Calculated properties

With PET-OMAD-S (machine-learned potential), we obtain for SiGe (P3m1) (at 4.5 GPa) a min. optical phonon freq. at Γ (imag. as negative) of 51.56 1/cm. Calculations on TaVO4 (F222) with r2SCAN meta-GGA (remark: not the ground state) yield a calculated density of 6.761 g cm⁻³, a mean nearest-neighbour distance of 1.980 angstrom, a lattice parameter a of 5.511 angstrom, a cell parameter along the b axis of 5.512 angstrom, a unit-cell edge length c of 9.568 angstrom and a V-site bond length averaged over the 6 nearest neighbours of 2.020 angstrom. Calculations on In6Ir (P4/mmm) (external pressure of 4 GPa) with MACE-MPA-0 (machine-learned potential) (remark: without LO-TO splitting) yield an ω_max(Γ) of 167 1/cm. With RPA@r2SCAN, we obtain for SnVZr (I4/mmm) an enthalpy of formation of -0.4 eV/atom. With r2SCAN-L, we obtain for Cu2SiS3 (Cmc2_1) ((010)-plane biaxial strain: +2.25%) an average volume per atom of 18 Å3/atom. Calculations on SnAg2BaS3Se (P1) with PBEsol+D3(BJ) yield a directionally averaged hole effective mass (harmonic mean) of 0.434 m_0. With PBEsol0, we obtain for V2Sr2O7 (C2/m) a calculated min. direct gap of 5.828 eV. Measurements on V2Sr2O7 (P-1) find a band gap of 2.97 eV (powder, UV-visible absorption edge). Calculations on Sr2MgAlIn2 (Cm) with HSEsol+SOC yield a DOS near E_F (about ±0.2 eV) of 0.345 states/eV per atom.